Simulation summary

PbSi₃Ge₄ (R3m), under biaxial strain of -2.25% in the (0001) plane, other dimensions fixed
functional: DFT-HSE06
density of electronic states g(E) within roughly 0.2 eV on either side of the Fermi level: 0.108 states/eV per atom
E(ε) − E(0): 13.13 meV atom⁻¹
half-trace of the in-plane stress tensor (compression negative): -4.198 GPa

TlInS (Cmcm), -1.6% biaxial strain in the (001) plane
functional: r²SCAN+SOC
density of electronic states g(E) within roughly 0.2 eV on either side of the Fermi level: 0.176 states/eV per atom

InAuSc₂ (P4/mmm), P = 2 GPa
functional: DFT-r2SCAN
density of electronic states g(E) within roughly 0.2 eV on either side of the Fermi level: 0.666 states/eV per atom

Ti2InAl (P4/mmm)
functional: rVV10
density of electronic states g(E) within roughly 0.2 eV on either side of the Fermi level: 0.877 states/eV per atom
average band velocity magnitude at E_F: 2.957 10⁵ m/s

dicobalt boride (Co₂B) (I4/mcm)
functional: DFT-r2SCAN
density of electronic states g(E) within roughly 0.2 eV on either side of the Fermi level: 0.477 states/eV per atom
spin polarization around the Fermi energy: -51.35 %
max. atomic spin moment m_s: 1.437 μB
observed: ordered moment 0.8 μB (tetragonal CuAl2-type, for Co)

Pd₂YSi₂ (I4/mmm), cell parameters taken from ZrPd₂Si₂
functional: DFT-PBEsol
density of electronic states g(E) within roughly 0.2 eV on either side of the Fermi level: 0.541 states/eV per atom

BiMg₂S (R-3m)
functional: DFT-r2SCAN
density of electronic states g(E) within roughly 0.2 eV on either side of the Fermi level: 0.214 states/eV per atom
average band velocity magnitude at E_F: 9.230 10⁵ m/s

Hf2O (P42/mnm)
functional: OFR2
density of electronic states g(E) within roughly 0.2 eV on either side of the Fermi level: 0.425 states/eV per atom

Hf2PdNi3Al2 (P-4m2)
functional: DFT-HSE06
density of electronic states g(E) within roughly 0.2 eV on either side of the Fermi level: 0.497 states/eV per atom

PdTa₂Sb₃ (P-4m2)
functional: AM05
density of electronic states g(E) within roughly 0.2 eV on either side of the Fermi level: 0.652 states/eV per atom

Pt4Pd3Al (I4/mmm)
functional: DFT-r2SCAN
density of electronic states g(E) within roughly 0.2 eV on either side of the Fermi level: 1.050 states/eV per atom

Zn₂PdRh (P4/mmm)
functional: LDA (VWN)+SOC
density of electronic states g(E) within roughly 0.2 eV on either side of the Fermi level: 0.241 states/eV per atom

PtSrGe₂Si (I4mm)
functional: DFT (LDA)
density of electronic states g(E) within roughly 0.2 eV on either side of the Fermi level: 0.324 states/eV per atom

TiMo (Cmmm)
functional: DFT-HSE06
density of electronic states g(E) within roughly 0.2 eV on either side of the Fermi level: 0.827 states/eV per atom
average band velocity magnitude at E_F: 5.838 10⁵ m/s

Zn₂YGe (P4/mmm), +2.4% (001) biaxial strain
functional: WC
density of electronic states g(E) within roughly 0.2 eV on either side of the Fermi level: 0.315 states/eV per atom
average band velocity magnitude at E_F: 8.599 10⁵ m/s

Pd₂HfMg (P4/mmm)
functional: rVV10
density of electronic states g(E) within roughly 0.2 eV on either side of the Fermi level: 0.615 states/eV per atom
average band velocity magnitude at E_F: 5.465 10⁵ m/s

InZn₅Te (P4/mmm)
functional: WC
density of electronic states g(E) within roughly 0.2 eV on either side of the Fermi level: 0.325 states/eV per atom

Al₄CuPd₂ (P4/mmm)
functional: DFT-HSE06
density of electronic states g(E) within roughly 0.2 eV on either side of the Fermi level: 0.263 states/eV per atom

InAgAu₄ (C2/m), ε_[001] = -1.6%, uniaxial
functional: DFT-r2SCAN
density of electronic states g(E) within roughly 0.2 eV on either side of the Fermi level: 0.283 states/eV per atom
E(ε) − E(0): 1.026 meV atom⁻¹
σ_uniaxial (tensile > 0): -1.182 GPa

W₇Ge (Pm-3)
functional: OFR2
density of electronic states g(E) within roughly 0.2 eV on either side of the Fermi level: 0.492 states/eV per atom

ZnAgAuPt (P4mm)
functional: DFT-PBEsol
density of electronic states g(E) within roughly 0.2 eV on either side of the Fermi level: 0.265 states/eV per atom
average band velocity magnitude at E_F: 10.33 10⁵ m/s
arithmetic mean of the Voigt and Reuss shear moduli: 46.28 GPa
Hill Young's modulus E_H: 127.0 GPa
elastic tensor component C11: 247.3 GPa
elastic tensor component C12: 107.7 GPa

Zr₂Ge (I4/mcm)
functional: DFT (LDA)
density of electronic states g(E) within roughly 0.2 eV on either side of the Fermi level: 0.509 states/eV per atom

AuNb₄SiC₂ (P-6m2)
functional: DFT-HSE06
density of electronic states g(E) within roughly 0.2 eV on either side of the Fermi level: 0.338 states/eV per atom

YTe (P4/nmm)
functional: DFT-r2SCAN
density of electronic states g(E) within roughly 0.2 eV on either side of the Fermi level: 0.486 states/eV per atom
average band velocity magnitude at E_F: 5.641 10⁵ m/s
isotropically averaged Drude plasma energy: 3.927 eV
intraband plasma energy for polarisation parallel to the basal plane: 4.479 eV
ħω_p,c: 2.477 eV
orientation-averaged ρλ product: 19.65 10⁻¹⁶ Ω m²